{"formula": "orthorhombic ordered Ga0.5In0.5N", "sg": "Pmn21", "lab value": "Ga0.5In0.5N (alloy, wurtzite, P63mc): band gap 1.75 eV (film, 295 K, optical absorption)", "xc": "DFT-HSE06", "calculated electronic band gap [eV]": 1.40}
{"formula": "half-Heusler LiZnAs", "sg": "F-43m", "lab value": "band gap 1.51 eV (300 K, optical absorption edge)", "xc": "HSE06@PBE", "calculated electronic band gap [eV]": 1.55}
{"formula": "monoclinic Ga2SSe2", "sg": "Cm", "xc": "GW (G₀W₀@r2SCAN)", "calculated electronic band gap [eV]": 2.11}
{"formula": "CdPbSeTe", "sg": "P3m1", "case": "on the lattice of CdSnSeTe", "xc": "HISS", "calculated electronic band gap [eV]": 0.18}
{"formula": "trigonal LiSbSn", "sg": "P3m1", "xc": "HLE17", "remark": "doubtful: so small a gap may close between the k-points", "calculated electronic band gap [eV]": 0.03}
{"formula": "Y2ZnAl", "sg": "Fm-3m", "xc": "DFT-HSE06", "calculated electronic band gap [eV]": 0.00}
{"formula": "orthorhombic MgSe3Zn2", "sg": "Imm2", "xc": "HISS", "calculated electronic band gap [eV]": 3.22}
{"formula": "trigonal Al3FePd2", "sg": "P-3m1", "xc": "HISS", "remark": "not the ground state", "calculated electronic band gap [eV]": 0.00}
{"formula": "wurtzite MgTe", "sg": "P63mc", "lab value": "band gap 3.49 eV (β, wurtzite, direct)", "xc": "DFT-PBEsol", "calculated electronic band gap [eV]": 2.39}
{"formula": "orthorhombic AsGeHgP", "sg": "I212121", "case": "lattice parameters set to CdGePAs values", "xc": "M06-SX", "calculated electronic band gap [eV]": 0.36}
{"formula": "HfRe", "sg": "Pm-3m", "case": "on the lattice of TiRe", "xc": "DFT-PBEsol", "calculated electronic band gap [eV]": 0.00}
{"formula": "L10 NiPt", "sg": "P4/mmm", "lab value": "Pt0.5Ni0.5 (alloy, disordered fcc, Fm-3m): band gap 0 eV (a metal, no gap)", "xc": "TM", "calculated electronic band gap [eV]": 0.00}
{"formula": "B3 beryllium selenide", "lab value": "band gap 4.2 eV", "xc": "DFT (LDA)", "calculated electronic band gap [eV]": 2.51}
{"formula": "SrMgSi3", "sg": "I-4m2", "xc": "AM05+SOC", "calculated electronic band gap [eV]": 0.00}
{"formula": "ZrIrBi", "sg": "F-43m", "xc": "DD-RSH-CAM", "calculated electronic band gap [eV]": 0.91}
{"formula": "hexagonal MoNbRu4", "sg": "P-6m2", "case": "lattice parameters set to NbW4Mo values", "xc": "DFT-PBEsol", "calculated electronic band gap [eV]": 0.00}